Computed values

When rhombohedral YOI [R-3m] (biaxially strained by +1.2% in the (0001) plane) is calculated with HSE06+D3(BJ), the theoretical smallest valence-to-conduction band gap at the same k-point is 3.474 eV. We ran evGW0@r²SCAN on rhombohedral MgCdC2N4 [R-3m] (in the unit cell of MgZnC2N4) and found that its theoretical smallest valence-to-conduction band gap at the same k-point is 5.555 eV. When monoclinic Ta2O5 [C2/m] (+2.4% uniaxial deformation along [001], cell otherwise fixed) is calculated with HSE06 hybrid DFT, the theoretical smallest valence-to-conduction band gap at the same k-point is 4.883 eV, the energy relative to the unstrained structure is 0.850 meV atom⁻¹ and the uniaxial stress (tension positive) is 0.951 GPa. Experiment gives unstrained Ta2O5 (Amm2) a band gap of 4.0 eV (powder, diffuse reflectance). When monoclinic C2H8IN [C2/m] (at a pressure of 1.5 GPa) is calculated with HSE06+D3(BJ), the theoretical smallest valence-to-conduction band gap at the same k-point is 5.909 eV. When tetragonal Pb4CdS3Se2 [I4mm] is calculated with HSE06 hybrid DFT, the theoretical smallest valence-to-conduction band gap at the same k-point is 1.089 eV. We ran r2SCAN meta-GGA on orthorhombic H4Hg2N2BrCl [Pmm2] (biaxially strained by -2.4% in the (001) plane) and found that its theoretical smallest valence-to-conduction band gap at the same k-point is 2.869 eV. When tetragonal Sn2Si5C [I-4] ((001)-plane biaxial strain: +3.6%, cell clamped out of plane) is calculated with HSE06 hybrid DFT, the theoretical smallest valence-to-conduction band gap at the same k-point is 0.757 eV. When Tl2MgH4 [I4/mmm] is calculated with HSE06 hybrid DFT (remark: doubtful), the theoretical smallest valence-to-conduction band gap at the same k-point is 1.437 eV.